When an Al2O3(11-20) slab (R3m) (d_slab = 9.0 Å) is calculated with HSE06 hybrid DFT, the electron affinity (EA) is 2.68 eV. When Al2O3 (phase not stated) is measured, the electron affinity is 1.35 eV.

When AlInGa2P3As (Pm) is calculated with PET-OMat-S (machine-learned potential), the bulk modulus B is 68 GPa.

We ran DFT (PBEsol) on a neutral Te-on-Se antisite in Pb3CdSe2Te2 (R-3m) (32-atom cell) and found that its mean outward relaxation of the nearest neighbours around the defect is 0.092 Å and its greatest distance moved by any host atom is 0.113 Å.

We ran HSEsol on the (10-10) surface of Zn2SSe (P63mc) (10.3 Å film) and found that its calculated band gap E_g is 2.34 eV.

When Sr6MgCdIr2O12 (R32) is calculated with DFT (PBEsol), the total magnetic moment per atom is 0.09 μB/atom.

We ran DFT (PBEsol) on MnFeNi (I4mm) (remark: doubtful) and found that its total magnetic moment per atom is 0.18 μB/atom.

When Co2Pd (Immm) is calculated with DFT-LDA, the density of electronic states g(E) within roughly 0.4 eV on either side of the Fermi level is 1.136 states/eV per atom, the spin polarisation of the electronic states near the Fermi level is -61.49 % and the largest local magnetic moment (spin contribution) is 1.702 Bohr magnetons.

When a Ge-on-Ga substitution (next to 4 Sb) in Ga3AsSb2 (P3m1) (1 out of 12) is calculated with DFT (PBE), the lattice parameter a is 4.307 Å, the lattice constant c is 10.56 Å, the ⟨d_NN⟩ (dopant site, 4-fold coordination) is 2.712 Å and the volumetric strain based on volume per atom is 1.111 %.

When a WC-type NbN(11-20) slab (d_slab = 4.4 Å) is calculated with PBE+SOC (remark: doubtful: it includes the strain energy of another functional's geometry), the E_surf is 3.03 J/m^2.

When a Sn2GeSeTe2(11-20) slab (P3m1) (d_slab = 8.7 Å) is calculated with DFT (PBEsol), the ionization potential is 4.75 eV.

We ran DFT (PBE) on a corundum-type In2S3(0001) slab (d_slab = 6.0 Å) and found that its electron affinity (EA) is 4.68 eV.

When an Al-on-Zn substitution (site 4 of 4) in Hg3Zn4Se2Te5 (Cm) (1 out of 12) is calculated with DFT (PBEsol), the lattice parameter a is 7.561 Å, the unit-cell parameter b is 4.365 Å, the lattice constant c is 25.09 Å, the ⟨d_NN⟩ (dopant site, 4-fold coordination) is 2.663 Å and the volumetric strain based on volume per atom is 1.224 %.

When the neutral W vacancy (site 1 of 3) in ordered W0.75Mo0.25Se2 (Pmm2) (supercell size: 24 atoms) is calculated with PBE+D3(BJ) (remark: doubtful: the moment doesn't fit the electron count, so bands are partly filled on this k-mesh), the net spin magnetization integrated over the cell is 0.750 Bohr magnetons and the largest local magnetic moment (spin contribution) is 0.098 Bohr magnetons.

We ran r2SCAN meta-GGA on a B2 TiRu(110) slab (Pm-3m) (d_slab = 8.6 Å) and found that its density of electronic states g(E) within roughly 0.2 eV on either side of the Fermi level is 0.631 states/eV per atom.

We ran DFT (PBE) on the neutral Zr vacancy (site 2 of 3) in Zr6AlSiC4 (P-6m2) (relative to the pure elements, supercell of 36 atoms) (remark: doubtful: it includes the strain energy of another functional's geometry) and found that its defect formation enthalpy ΔH_f is 5.19 eV.

We ran DFT (PBEsol) on the neutral Al vacancy in Ba2AlTaO6 (Fm-3m) (supercell size: 40 atoms) and found that its mean outward relaxation of the nearest neighbours around the defect is 0.091 Å and its greatest distance moved by any host atom is 0.091 Å.

We ran DFT-LDA on ordered Hf0.5Zr0.5 (P-6m2) and found that its density of electronic states g(E) within roughly 0.2 eV on either side of the Fermi level is 0.935 states/eV per atom and its Fermi-surface average of v_F is 2.965 10⁵ m/s.

When a (111) film of LaBi3 (roughly 9 angstroms thick) is calculated with HSE06 hybrid DFT, the calculated band gap E_g is 0.00 eV.

When a CaLaAlO4(100) slab (I4mm) (d_slab = 5.6 Å) is calculated with r2SCAN meta-GGA, the average nearest-neighbor distance ⟨d_NN⟩ is 2.012 Å, the film thickness (nucleus to nucleus) is 3.986 Å and the shortest interatomic contact is 1.791 Å.

When SiAs2O7 (P2_1/c) is calculated with HSE06 hybrid DFT, the calculated band gap E_g is 4.29 eV.

We ran PBE+D3(BJ) on the neutral S vacancy (site 2 of 2) in WMoS2Te2 (Pmn2_1) (supercell size: 24 atoms) (remark: doubtful: the moment doesn't fit the electron count, so bands are partly filled on this k-mesh) and found that its net spin magnetization integrated over the cell is 0.855 Bohr magnetons and its largest local magnetic moment (spin contribution) is 0.187 Bohr magnetons.

We ran r2SCAN meta-GGA on the (110) facet of stishovite (SiO2) (P4_2/mnm) (d_slab = 11.9 Å) and found that its ionization potential is 8.34 eV. As measured, SiO2 (amorphous) has an ionisation energy of 9.4 eV.

When a MnP-type IrSi(100) slab (Pnma) (d_slab = 8.3 Å) is calculated with DFT (PBEsol), the work function is 5.08 eV. Experimentally, IrSi (Pnma) has a work function of 5.08 eV (photoemission in UHV).

We ran DFT (PBE) on ZrTiGe2Si2 (F222) and found that its V/N is 16.4 A^3/atom.

We ran DFT (PBE) on the (001) surface of PdSe2 (Pa-3) (12.5 Å film) and found that its average nearest-neighbor distance ⟨d_NN⟩ is 2.479 Å, its film thickness (nucleus to nucleus) is 11.09 Å and its shortest interatomic contact is 2.408 Å.

When a TaTiRu2(110) slab (P4/mmm) (d_slab = 8.8 Å) is calculated with r2SCAN meta-GGA, the work function is 4.66 eV.

We ran r2SCAN meta-GGA on a Zn-on-La substitution in Ba2LaSbO6 (R-3) (1 out of 4) and found that its ΔE_sub is 7.74 eV.

When Ta3Nb2VN6 (P31m) is calculated with TPSS, the density of electronic states g(E) within roughly 0.4 eV on either side of the Fermi level is 0.157 states/eV per atom.

We ran DFT-LDA on WMoGeSi3 (Amm2) and found that its density of electronic states g(E) within roughly 0.4 eV on either side of the Fermi level is 0.165 states/eV per atom.

We ran rVV10 on a sheet of β-MgCl2 (P-3m1) (number of layers: 2) and found that its calculated direct gap E_g,dir is 5.793 eV. As measured, bulk MgCl2 (R-3m) has a band gap of 9.2 eV.

When a NaCl-type CaSe(001) slab (d_slab = 17.9 Å) is calculated with HSE06@PBE, the ionization potential is 5.39 eV.

When a neutral Cu interstitial in MnHfO3 (R3c) (40-atom cell) is calculated with HSE03 (remark: doubtful), the calculated largest energy gap near the Fermi level is 1.811 eV.